NiAs-type TiS (biaxial ε∥ = -1.6%, (101̄0) plane) was studied in LDA (remark: without LO-TO splitting), where its highest zone-center phonon equals 388 cm⁻¹.
Within PBEsol, TaGe₂ (I4/mcm, tetragonal) is found to have a volume of 17.7 Å³ per atom. Experiment gives TaGe2 (P6222) a volume of 15.79 Å³/atom (diffraction).
Ti₃Nb₃Pt₂ (Pmm2, orthorhombic) was studied in HSE06, where its calculated band gap equals 0.00 eV.
Within r²SCAN, ordered Cs₀.₅Rb₀.₅H₂N (Pm, monoclinic) (remark: doubtful) is found to have a hole mass (harmonic mean over directions) of 2.131 m_e.
chalcopyrite AgInS₂ (under +4.5% shear between [100] and [001]) was studied in B3LYP, where its lowest optical phonon at the zone centre (negative if imaginary) equals 41.89 cm⁻¹.
Within PBEsol, MgIn₂Se₄ (I4̄2m, tetragonal) (biaxial ε∥ = +0.8%, (110) plane) (remark: without LO-TO splitting) is found to have a highest zone-center phonon of 278 cm⁻¹.
antiperovskite Mn₄N (Pm3̄m, cubic) (uniaxially strained by +1% along [001]) was studied in PBEsol (remark: doubtful), where its density of states within about 0.2 eV of the Fermi level equals 0.919 states/eV per atom, its spin polarisation near the Fermi level equals 61.90 %, its largest spin moment on one atom equals 3.072 μB, its energy relative to the unstrained cell equals 0.718 meV/atom and its uniaxial stress, positive in tension equals 3.166 GPa. In experiments on unstrained Mn4N (ε, Pm-3m), the ordered moment is 3.53 μB (for Mn, 300 K, corner site Mn I (0,0,0), neutron diffraction).
Mg₃MoP₄ (Pmn2₁, orthorhombic) (uniaxially strained by -1% along [100]) was studied in B1WC, where its calculated smallest direct gap equals 1.608 eV.
BaLi₂AgZn (I4mm, tetragonal) was studied in HSE06, where its volume equals 26.1 Å³ per atom.
HgZn3Se2Te2 (R3m) was studied in MACE-MPA-0 (machine-learned potential), where its lowest optical phonon at the zone centre (negative if imaginary) equals 25.09 cm⁻¹.
WRu₂Ni (P4/mmm, tetragonal) was studied in PBEsol+DMFT, where its largest lasting moment of a d shell in the paramagnet equals 0.068 μB, its largest instantaneous moment of a d shell equals 1.528 μB and its mass enhancement of the quasiparticles equals 1.208.
Within r2SCAN+SOC, Pb₂SnSe₂Te (P3̄m1, trigonal) (biaxial ε∥ = +4.5%, (101̄0) plane) is found to have an energy relative to the unstrained cell of 27.87 meV/atom and a mean in-plane stress, positive in tension of 3.134 GPa.
Sc2GaAlN4 (P4/mmm) (at 2.5 GPa) was studied in M08-HX, where its calculated band gap equals 4.77 eV.
Within MACE-MPA-0 (machine-learned potential), ordered Mg₀.₅Hg₀.₅S (I4₁/amd, tetragonal) is found to have a bulk modulus of 61 GPa.
Within r2SCAN+rVV10, AuGaO₂ (R3̄m, rhombohedral) (pressure: 5 GPa) is found to have a volume of 11.6 Å³ per atom.
Within r²SCAN, Ag₄Co (I4/m, tetragonal) (remark: without LO-TO splitting) is found to have a highest zone-center phonon of 199 cm⁻¹.